HSEsol+SOC predicts that orthorhombic CsKAuAs (space group Ama2, No. 40) (constrained to the RbKAuAs lattice) has a calculated E$_{gap}$ of 1.5 eV.

optB86b-vdW predicts that Mn2CoAl (space group F-43m) (+4.5% shear strain between [110] and [001]) (remark: doubtful: the run may have ended in a false, metastable or unconverged electronic or spin state) has a net magnetization of 1.7 μB per atom. As measured, unstrained Mn2CoAl (F-43m) has a saturation moment per atom of 0.4875 μB (polycrystal, 5 K, SQUID).